Compound, Space group, Case, experiment, Method, Remark, Result
Li2SnWS6, No. 146, -, -, HSEsol, -, calculated band gap 1.18 eV
CuBiC2O6, No. 148, -, -, r2SCAN, doubtful, directional harmonic mean hole mass ⟨1/m_h*⟩⁻¹ 3.150 m_e
Ta2TiN3, No. 187, at 4 GPa, -, SevenNet-l3i5 (machine-learned potential), -, average volume per atom 10.5 Å³/atom
MnCoPt3Pd3, P-4m2, -, -, PW91, -, calculated band gap 0.00 eV
HfNb5CN5, P3m1, at 8 GPa, -, revTPSS, -, mean density of states in a window of roughly ±0.4 eV centred on E_F 0.391 states/eV per atom
copper monoselenide (CuSe), No. 63, -, CuSe (P63/mmc): volume = 19.31 Å³/atom (diffraction), PBE+D3(BJ), -, average volume per atom 19.3 Å³/atom
TiSi2-type RuAl2, -, +2% uniaxial strain along [100], -, r2SCAN0, -, calculated min. direct gap 2.508 eV
monoclinic indium monoselenide, -, -, InSe (hexagonal): hole mass = 0.5 m_e (in the basal plane), PBE+D3(BJ), -, directional harmonic mean hole mass ⟨1/m_h*⟩⁻¹ 0.231 m_e
ordered Ga0.625Al0.375N, No. 8, +2% uniaxial strain along [001], -, PBEsol, -, calculated min. direct gap 2.516 eV
double perovskite cesium sodium indium chloride, -, -0.8% biaxial strain in the (001) plane, -, optB88-vdW, -, average volume per atom 29.1 Å³/atom
In3GaSbAs3, No. 160, -1% biaxial strain in the (0001) plane, -, MACE-MPA-0 (machine-learned potential), -, average volume per atom 29.3 Å³/atom
Sr2ZrRuO6, No. 123, -, -, LAK, not the ground state; doubtful, total magnetic moment per atom 0.21 μB per atom